Calculations on Ga4TeSeS2 [P3m1] with PBE+D3(BJ) yield a C13 of 10.69 GPa, a C33 of 40.09 GPa and a C44 of 9.72 GPa. Calculations on trigonal ordered CdS0.5Se0.5 [P3m1] with DFT (PBE) yield a computed band gap of 0.6 eV. With r2SCAN meta-GGA, we obtain for Fe4Co3Ni [P4/mmm] (P4/mmm order with 33% unlike pairs) (remark: doubtful: it includes the strain energy of another functional's geometry) a ΔE vs. Im-3m order of -3.246 meV/atom. Calculations on orthorhombic ordered ZnS0.5Se0.5 [Pmn2_1] (under biaxial strain of -0.8% in the (010) plane) with PBE+D3(BJ) yield an atomic volume of 21 Å3/atom. Calculations on tetragonal As2LuRh2 [P4/nmm] with DFT (PBE) yield an atomic volume of 18 Å3/atom. With DFT (PBEsol), we obtain for rhombohedral HfV [R-3m] a density of states at the Fermi energy of 1.855 states/eV per atom and a ⟨v_F⟩ of 3.570 10⁵ m/s. With r2SCAN meta-GGA, we obtain for layered perovskite O4Sr2V (under biaxial strain of +0.75% in the (110) plane) a net magnetization of 0.1 μ_B/atom. With optB88-vdW, we obtain for monoclinic ordered ReS1.25Se0.75 [Pm] a D(E) averaged from about 0.4 eV below to about 0.4 eV above E_F of 0.339 states/eV per atom. As measured, Mo (Im-3m) at ambient pressure has a band gap of 0 eV (a metal, no gap). Calculations on Mo [Im-3m] (at 12 GPa) with DFT (PBEsol) yield a computed band gap of 0.0 eV. Calculations on andalusite (Al2O5Si) (under biaxial strain of -2.25% in the (001) plane) with DFT (PBE) (remark: doubtful) yield a total energy per atom referenced to zero strain of 9.987 meV/atom. With DFT (PBE), we obtain for orthorhombic ordered Sn0.5Ge0.5O2 [Cmmm] (+1% [001] uniaxial strain) an atomic volume of 11 Å3/atom. With PBE+D3(BJ), we obtain for orthorhombic As2B4NP [Pmm2] an atomic volume of 15 Å3/atom. With HSE06@PBE, we obtain for alpha-quartz BeF2 [P3121] a computed band gap of 10.5 eV. With GFN1-xTB (tight binding), we obtain for trigonal ordered Ge0.4Si0.6C [P3m1] (under biaxial strain of +1.5% in the (0001) plane) a total energy per atom referenced to zero strain of 7.182 meV/atom and a mean in-plane stress (negative in compression) of 6.386 GPa. With DFT (PBEsol), we obtain for rhombohedral AlBiInP [R3m] (under biaxial strain of -1.5% in the (0001) plane) a strain along the (0001) plane normal of 0.870 %. Measurements on Ag (Fm-3m) find a C44 of 46.1 GPa (A1, single crystal, 298 K, adiabatic), a Poisson's ratio of 0.367 (fcc), a longitudinal speed of sound of 3650 m/s (298 K), a transverse speed of sound of 1.61 km/s (polycrystal, 295 K) and a Debye temperature of 225 K (compiled low-temperature limit). With optB88-vdW, we obtain for Ag [Fm-3m] a C44 of 49.64 GPa, a ν (Hill average) of 0.368, a longitudinal acoustic velocity (polycrystalline average) of 3.761 km/s, a speed of sound (shear waves, polycrystal) of 1.717 km/s and a Θ_D (elastic) of 220.7 K. Measurements on Si0.5Ge0.5 (alloy, amorphous) find an optical gap of 1.45 eV (film, hydrogenated a-Si,Ge:H, about 50 at.% Ge, glow discharge, Tauc plot). With r2SCAN+rVV10, we obtain for rhombohedral ordered Si0.5Ge0.5 [R3m] ((0001) biaxial strain, ε_∥ = +2.4%, ε_⊥ = 0) a computed band gap of 0.3 eV. With PET-OMat-S (machine-learned potential), we obtain for trigonal Al5C6Ga5N2 [P3m1] ([11-20]–[1-100] shear strain: +5.4%) a total energy per atom referenced to zero strain of 10.78 meV/atom and a τ of 5.271 GPa. Experimentally, SnS1.25Se0.75 (alloy, P-3m1) has an optical gap of 1.71 eV (300 K, piezoreflectance). Calculations on Sn4S5Se3 [Pm] with HSE06+D3(BJ)-ATM yield a computed band gap of 1.4 eV. Experiment gives GeTe (R3m) an optical gap of 0.5 eV. With GW (G0W0@PBE), we obtain for alpha-GeTe [R3m] a computed band gap of 0.7 eV. With rev-vdW-DF2, we obtain for orthorhombic MoNb3S8 [Pmm2] (+2% strain along the [001] axis, no transverse cell relaxation) a nearest-neighbor distance averaged over all atoms of 2.457 angstrom, a shortest Nb–neighbor distance in the first coordination shell of 2.463 angstrom and a first-shell Nb bond distance (max.) of 2.500 angstrom. When unstrained ZrCl3 (C2/m) is measured, the volume is 40.84 Å³/atom (diffraction). With PBE+D3(BJ), we obtain for hexagonal zirconium trichloride [P6_3/mcm] (under biaxial strain of -2% in the (11-20) plane) an atomic volume of 25 Å3/atom. As measured, MgAl2S4 (Pnma) has an optical gap of 4.33 eV (at 13 K, by optical absorption, on a single crystal). With DFT (PBEsol), we obtain for spinel magnesium thioaluminate a computed band gap of 2.4 eV. With PET-OMat-S (machine-learned potential), we obtain for monoclinic Nb2NiO8Sn [C2/m] an incompressibility of 72 GPa. With DFT (PBEsol), we obtain for rhombohedral sodium bismuth sulfide [R-3m] a length of lattice vector a of 4.014 angstrom, a unit-cell edge length c of 20.17 angstrom, a theoretical density of 5.241 g/cm^3, a nearest-neighbor distance averaged over all atoms of 2.841 angstrom, a shortest S–neighbor distance in the first coordination shell of 2.819 angstrom and a first-shell S bond distance (max.) of 2.908 angstrom. Calculations on orthorhombic Ge2VZr [Cmmm] (at p = 5 GPa) with r2SCAN meta-GGA yield a D(E) averaged from about 0.2 eV below to about 0.2 eV above E_F of 0.544 states/eV per atom and a ⟨v_F⟩ of 3.751 10⁵ m/s. With DFT (PBE), we obtain for a 2D sheet of NbS5SeW2 a D(E) averaged from about 0.2 eV below to about 0.2 eV above E_F of 0.382 states/eV per atom. Calculations on orthorhombic Li2NbO6Ta [Amm2] (under biaxial strain of +1.5% in the (100) plane) with DFT (PBEsol) yield a length of lattice vector a of 5.587 angstrom, a b-axis length of 6.661 angstrom, a unit-cell edge length c of 7.652 angstrom, a theoretical density of 4.475 g/cm^3, a nearest-neighbor distance averaged over all atoms of 1.902 angstrom and a shortest Nb–neighbor distance in the first coordination shell of 1.782 angstrom. Calculations on 2H-copper indium oxide with DFT (PBE) yield a computed band gap of 0.2 eV. Calculations on a 2D sheet of tin selenide with r2SCAN+rVV10 yield a computed min. direct gap of 0.911 eV. With DFT (PBE), we obtain for MoReS2Te2 [Imm2] a D(E) averaged from about 0.4 eV below to about 0.4 eV above E_F of 0.384 states/eV per atom. Calculations on a sheet of W2MoTe2SSe3 (+0.75% biaxial strain in its plane) with DFT (PBE) yield an electron effective mass of 0.43 m_0.